Compound	Symmetry	System	Theory	Result	lab value
MoVS₄	P-6m2	P substitutional on S (P_S) (next to 3 Mo), 1 in 16	PBE+D3(BJ)	lattice parameter along the a axis 3.154 Å; cell parameter along the c axis 11.61 Å; average distance from the impurity site to the 3 nearest atoms 2.417 Å; ΔV_atom/V_atom -1.162 %	-
Zr₃Ag	P4/mmm	Pd substitutional on Ag (PdAg), under -1% of biaxial strain in the (001) plane, 1 in 8	DFT (PBEsol)	lattice parameter along the a axis 4.301 Å; cell parameter along the c axis 4.391 Å; average distance from the impurity site to the 12 nearest atoms 3.045 Å; ΔV_atom/V_atom -0.230 %	-
Mg2ScTa	Pmm2	Nb substituting for Ta, 25% Nb	DFT (PBEsol)	lattice parameter along the a axis 2.902 Å; b lattice parameter 5.277 Å; cell parameter along the c axis 5.258 Å; average distance from the impurity site to the 12 nearest atoms 3.053 Å; ΔV_atom/V_atom 0.066 %	-
InGa2Al2As5	Cm	-	DFT (PBE)	lattice parameter along the a axis 21.41 Å; b lattice parameter 4.120 Å; cell parameter along the c axis 5.826 Å; mass density 4.585 g/cm3; ⟨dNN⟩ 2.499 Å; conventional unit cell angle β 105.7 degrees	-
SnGeSe₂	Pmn2₁	-	rev-vdW-DF2	lattice parameter along the a axis 4.033 Å; b lattice parameter 11.28 Å; cell parameter along the c axis 4.452 Å	-
Li₄Mg₂SiSn	Cmm2	-	DFT (PBEsol)	lattice parameter along the a axis 9.188 Å; b lattice parameter 9.192 Å; cell parameter along the c axis 6.555 Å	-
Si2GeN4	P21/m	C substituting for N (site 4 of 4), 1 in 16	DFT-LDA	lattice parameter along the a axis 7.768 Å; b lattice parameter 2.936 Å; cell parameter along the c axis 7.803 Å; average distance from the impurity site to the 3 nearest atoms 1.831 Å; ΔV_atom/V_atom 1.296 %	-
Ge₇Si₃	Cm	-	DFT (PBEsol)	lattice parameter along the a axis 6.871 Å; b lattice parameter 3.968 Å; cell parameter along the c axis 16.33 Å	-
CaLaCd₂	Fm-3m	-	DFT (PBEsol)	lattice parameter along the a axis 7.635 Å; mass density 6.027 g/cm3; ⟨dNN⟩ 3.306 Å; minimum interatomic distance 3.306 Å	-
6H-SiC	P6₃mc	P substitutional on Si (PSi) (site 2 of 3), 1 in 24	DFT (PBE)	lattice parameter along the a axis 3.092 Å; cell parameter along the c axis 15.14 Å; average distance from the impurity site to the 4 nearest atoms 1.840 Å; ΔV_atom/V_atom -0.459 %	-
L10 AuCu	-	-	DFT (PBE)	lattice parameter along the a axis 2.858 Å; cell parameter along the c axis 3.670 Å	a = 2.8, c = 3.67 Å (X-ray diffraction)
Hf5ZrN6	P-6m2	W substituting for Hf (site 3 of 3), 20% W	DFT (PBE)	lattice parameter along the a axis 3.106 Å; cell parameter along the c axis 16.56 Å; average distance from the impurity site to the 6 nearest atoms 2.198 Å; ΔV_atom/V_atom -2.429 %	-
Sc₄Al₃N₇	Immm	C substitutional on N (CN) (next to 6 Al), 14.3% C	DFT (PBEsol)	lattice parameter along the a axis 3.024 Å; b lattice parameter 4.403 Å; cell parameter along the c axis 21.48 Å; average distance from the impurity site to the 6 nearest atoms 2.159 Å; ΔV_atom/V_atom 2.054 %	-
Sn3S2Se4	P-3m1	-	rev-vdW-DF2	lattice parameter along the a axis 3.806 Å; cell parameter along the c axis 18.06 Å	-
Ta₂O₅	Cmmm	N substitutional on O (NO) (site 3 of 3), under +0.8% of biaxial strain in the (001) plane, 20% N	DFT (PBEsol)	lattice parameter along the a axis 3.870 Å; b lattice parameter 13.11 Å; cell parameter along the c axis 3.885 Å; average distance from the impurity site to the 2 nearest atoms 1.920 Å; ΔV_atom/V_atom 0.747 %	-
In₂GaP₃	P3m1	-	DFT (PBEsol)	lattice parameter along the a axis 4.052 Å; cell parameter along the c axis 9.960 Å	-
MoSn2	P6222	-	DFT-LDA	lattice parameter along the a axis 5.142 Å; cell parameter along the c axis 7.353 Å; mass density 9.864 g/cm3; ⟨dNN⟩ 2.859 Å; average distance from Mo to its 10 nearest neighbors 2.925 Å	-
MnCoB	Fmmm	-	DFT (PBEsol)	lattice parameter along the a axis 4.123 Å; b lattice parameter 6.956 Å; cell parameter along the c axis 7.144 Å; mass density 8.085 g/cm3; ⟨dNN⟩ 2.108 Å; average distance from Mn to its 15 nearest neighbors 2.448 Å	-
MoReS₄	C2/m	-	PBE+D3(BJ)	lattice parameter along the a axis 24.71 Å; b lattice parameter 3.112 Å; cell parameter along the c axis 5.447 Å; mass density 6.668 g/cm3; ⟨dNN⟩ 2.385 Å; conventional unit cell angle β 102.6 degrees	-
PtNiSi2	Pmc21	-	DFT (PBE)	lattice parameter along the a axis 3.476 Å; b lattice parameter 5.860 Å; cell parameter along the c axis 5.408 Å; mass density 9.345 g/cm3; ⟨dNN⟩ 2.338 Å; minimum interatomic distance 2.318 Å	-
TaNbO₅	Pmn2₁	-	DFT (PBE)	lattice parameter along the a axis 3.860 Å; b lattice parameter 3.948 Å; cell parameter along the c axis 13.06 Å; mass density 5.903 g/cm3; ⟨dNN⟩ 1.887 Å; minimum interatomic distance 1.794 Å	-
GaBP₂	P-4m2	Fe substitutional on Ga (FeGa), 1 in 8	DFT (PBE)	lattice parameter along the a axis 3.439 Å; cell parameter along the c axis 5.250 Å; average distance from the impurity site to the 4 nearest atoms 2.193 Å; ΔV_atom/V_atom -2.419 %	-
Si	-	substitutional Sb impurity (SbSi), 1 in 54	r2SCAN meta-GGA	lattice parameter along the a axis 5.456 Å; average distance from the impurity site to the 4 nearest atoms 2.557 Å; ΔV_atom/V_atom 0.887 %	-
Ga₃Al₃AsSb₅	Cm	-	DFT-LDA	lattice parameter along the a axis 22.05 Å; b lattice parameter 4.256 Å; cell parameter along the c axis 7.349 Å; mass density 4.971 g/cm3; ⟨dNN⟩ 2.569 Å; conventional unit cell angle β 109.4 degrees	-